Computed values

Compound  Space group  System  observed  Functional  Remark  Result
ordered Hf0.5Zr0.5O2(010) surface  Pc  15.1 Å film  -  LDA  -  ionization potential 7.21 eV
Co4Pd3  -  (100)-oriented slab, about 10 Å thick ({211} on the underlying cubic axes)  -  PBEsol  -  lattice constant a 2.627 Å; lattice constant b 6.366 Å; mean distance to the nearest neighbour 2.460 Å; height between the outermost atoms 9.906 Å
HfZrTiSe6  R3  2D slab, 1 layer  -  MACE-MPA-0 (machine-learned potential)  doubtful: it includes the strain energy of another functional's geometry  formation energy -1.25 eV/atom
ordered AlP0.2As0.8  I-4m2  -  -  PBEsol  -  bulk modulus 75 GPa
Sc4C3N  Pm-3m  -  -  PBEsol  -  density 3.930 g/cm³; mean distance to the nearest neighbour 2.298 Å; lattice constant a 4.597 Å; mean distance from N to its 6 nearest neighbours 2.298 Å; mean distance from C to its 6 nearest neighbours 2.298 Å
InGaSe2  P-3m1  sheet, 3 layers  -  LDA  doubtful  electron affinity 5.02 eV
Cu3In2AlO6  C2/m  (100) surface, 5.1 Å film  -  r2SCAN+rVV10  -  calculated band gap 1.30 eV
YScSi2O7  C2  neutral O monovacancy (V_O) (site 2 of 4), 33-atom cell, from the pure elements  -  r2SCAN+rVV10  doubtful: it includes the strain energy of another functional's geometry  formation energy 6.55 eV
TaCr2  P63/mmc  -  volume = 14.11 Å³/atom (diffraction)  MACE-MPA-0 (machine-learned potential)  -  volume 14.0 Å³/atom
SrRuBi2  C2/m  neutral Ru monovacancy (V_Ru), 32-atom cell  -  PBEsol  -  mean outward shift of the defect site's first shell of neighbours -0.254 Å; largest shift of a host atom 0.282 Å
Ca2PbO4(010) surface  Pbam  9.7 Å film  -  PBE  doubtful: it includes the strain energy of another functional's geometry  surface energy 1.14 J/m2
HfTiGe2Si2  F222  -  -  PBEsol  -  volume 15.6 Å³/atom
In5Al2GaP3Sb5  Pm  -  -  r2SCAN  -  volume 29.2 Å³/atom
LaCuNCl  R3m  -  -  PW91  -  volume 23.8 Å³/atom
HfZrSe2Te2  Pm  2D slab, 3 layers  -  LDA  doubtful  work function 5.20 eV
ordered K0.5Na1.5Se  C2/m  -  -  PBE  -  mean distance from Na to its 9 nearest neighbours 3.272 Å
S  P3_221  substitutional P dopant (P_S), 1 in 27  -  LDA  -  net spin moment of the cell 1 μB; largest spin moment on one atom 0.247 μB
TaWSi4  Cmmm  neutral Si-on-W antisite defect (Si_W), 36-atom cell  -  r2SCAN  -  mean outward shift of the defect site's first shell of neighbours 0.050 Å; largest shift of a host atom 0.058 Å
ordered Hg0.5Zn0.5S  P6_3mc  Cl replacing S (Cl_S) (next to 1 Hg and 3 Zn), 1 in 16  -  LDA  doubtful: it includes the strain energy of another functional's geometry  substitution energy 0.71 eV
ordered In0.2Al0.8Sb  Cm  neutral Al monovacancy (V_Al) (site 1 of 4), 30-atom cell, from the pure elements  -  PET-OMat-S (machine-learned potential)  -  formation energy 2.31 eV
rock-salt NaCl  -  -  volume = 22.42 Å³/atom (295 K, diffraction)  LAK  -  volume 22.0 Å³/atom
MnBi2Se2Te2  P1  neutral Te self-interstitial (Te_i), 28-atom cell  -  rVV10  -  largest shift of a host atom 3.413 Å
ZnGeAs2(11-20) surface  R3m  4.0 Å film  ZnGeAs2 (chalcopyrite, I-42d): electron affinity = 4.2 eV  PBE  -  electron affinity 4.33 eV
Ti2TaWN2  P4mm  neutral W-on-Ti antisite defect (W_Ti) (site 1 of 2), 24-atom cell  -  PBEsol  -  largest shift of a host atom 0.055 Å
In2SSe  Cm  -  -  r2SCAN+D3(BJ)  doubtful: it includes the strain energy of another functional's geometry  formation energy -0.70 eV/atom
LuOF(0001) surface  R-3m  18.6 Å film  -  HSE06@PBE  -  electron affinity 1.67 eV
Ca3AsSb  Pmm2  La replacing Ca (La_Ca) (6-fold site), under -1% of biaxial strain in the (001) plane (on the ordered crystal's own axes), 5.56% La  -  HSE06  -  calculated widest gap near the Fermi level 0.844 eV; calculated gap between filled and empty levels 0.178 eV; net spin moment of the cell 1 μB; largest spin moment on one atom 0.052 μB
HfMoN2  P-6m2  -  -  MACE-MPA-0 (machine-learned potential)  doubtful: it relaxed to a cell whose proportions differ from the given one's by over 8%  bulk modulus 209 GPa
PdAu  R-3m  neutral O interstitial, under +0.8% of biaxial strain in the (0001) plane ({111} on the underlying cubic axes), 32-atom cell, Au-rich  -  WC  doubtful: it includes the strain energy of another functional's geometry  formation energy 1.01 eV
HfPtS4  C2/m  2D slab, 2 layers  -  PBE+D3(BJ)  -  ionization potential 6.11 eV
Hf5C2N3  C2/m  S replacing C (S_C), 1 in 6  -  PBEsol  -  density of states within about 0.4 eV of the Fermi level 0.254 states/eV per atom
ordered Sn0.2Si0.8C  I-4  -  -  HSE06  -  calculated widest gap near the Fermi level 2.495 eV; calculated gap between filled and empty levels 2.495 eV